First-principles data

LaPd3In2 [P63/mmc], Cd substituting for In, 6.25% Cd by DFT-HSE06 -> density of states within about 0.4 eV of the Fermi energy 0.415 states/eV per atom
MgScSe₂ [P3̄m1, No. 164], neutral Se-site vacancy (next to 6 Mg), 36-atom simulation cell by DFT-r2SCAN -> density of states within about 0.4 eV of the Fermi energy 0.375 states/eV per atom
VMo₂C₂ [R3̄m, No. 166], (112̄0) surface plane, t_film = 5.9 Å by DFT (LDA) -> density of states within about 0.2 eV of the Fermi energy 0.819 states/eV per atom
LiLuC₂O₆ [R3̄, No. 148], Pb-on-Lu substitution, 1 out of 4 by DFT-PBEsol -> cell spin magnetic moment 0.990 μ_B, largest local spin magnetic moment μ_spin 0.164 μ_B
YInSe₃ [R3c, No. 161] by DFT-PBEsol (remark: without LO-TO splitting) -> highest-frequency Γ mode without LO–TO splitting 206 cm-1
MgPtCuIn [F-43m] by r2SCAN+rVV10 -> density of states within about 0.4 eV of the Fermi energy 0.295 states/eV per atom
trirutile-type MgBi₂O₆, (0 0 1) surface plane, t_film = 14.7 Å by DFT-HSE06 -> mean nearest-neighbour distance 2.044 Å, distance between the top and bottom atomic planes of the slab 13.41 Å, minimum distance between any two atoms 1.945 Å
Mg₂Cr₂O₇ [C2/m, No. 12], (1 1 0) surface plane, t_film = 14.8 Å by HSEsol -> largest local spin magnetic moment μ_spin 1.602 μ_B
TiV₂Mo [Fm3̄m, No. 225], (1 1 0) surface plane, t_film = 8.6 Å by HSEsol (remark: doubtful: it includes the strain energy of another functional's geometry) -> surface energy per unit area 2.6 J/m²
M-yttrium tantalate [C2/c, No. 15], Ba-on-Y substitution, 1 out of 4 by DFT-PBEsol -> calculated width of the largest electronic gap close to E_F 3.913 eV, calculated energy separation between the highest filled and lowest empty states 0.000 eV [experimental value: undoped YTaO4 (C2/c): band gap 5.0 eV (transmittance)]
LaCrS₃ [Pnma, No. 62], (0 1 0) surface plane, t_film = 3.8 Å by r2SCAN+rVV10 -> EA 4.8 eV
MgCdCuZn3O6 [P3] by DFT-PBEsol -> E_f -1.4 eV per atom